Computed values

## NiAu4 in I4/m, (110) surface, 13.4 Å film
mBEEF results
workfunction: 5.24 eV

## Pb2Sn3HgTe6 in P-1, Sb substituting for Pb, 1 in 6
HSE06 results
remark: doubtful: the cells may differ in a second way, such as a distortion that only some of them made, so their differences needn't come from the stated change
D(E) averaged from about 0.4 eV below to about 0.4 eV above EF: 0.153 states/eV per atom

## Ir₃Zn₇ in C2/m, no. 12, (110)-oriented surface, 14.7 Å slab
HSE06 results
D(E) averaged from about 0.2 eV below to about 0.2 eV above EF: 0.216 states/eV per atom

## CrIrAl₂ in Fm3̄m, no. 225
PET-OMat-S (machine-learned potential) results
GH: 84.93 GPa
modulus of elasticity (Hill average): 216.3 GPa
C11: 222.2 GPa
C12: 127.6 GPa
C44: 125.6 GPa
VRH Poisson's ratio: 0.273

## HfCuSiAs in P4/nmm, no. 129
r²SCAN results
lattice parameter a: 3.622 angstrom
lattice parameter c: 9.676 angstrom
ρ: 9.028 g cm⁻³
mean distance to the closest neighbouring atom: 2.579 angstrom
shortest nearest-neighbor distance: 2.505 angstrom
measured: a = 3.634, c = 9.601 Å

## hexagonal trinickel nitride
PBEsol results
D(E) averaged from about 0.4 eV below to about 0.4 eV above EF: 0.699 states/eV per atom

## TiIrZn₂ in P2₁/m, no. 11
PET-MAD-S 1.6 (machine-learned potential) results
ΔHf: -0.49 eV atom⁻¹

## Cu₅Al₄ in I4/mmm, no. 139, (110)-oriented surface, 16.7 Å slab
HISS results
workfunction: 4.48 eV